With DFT-PBE, we obtain for samarium chromite (#62) a ΔE$_{f}$ of -2.75 eV/atom.
Calculations on sodium tetrafluoroberyllate (#139) with r²SCAN0 yield a mean atomic volume of 9.7 Å³/atom. Measurements on Na2BeF4 (P21/c) find a volume of 12.51 Å³/atom (diffraction).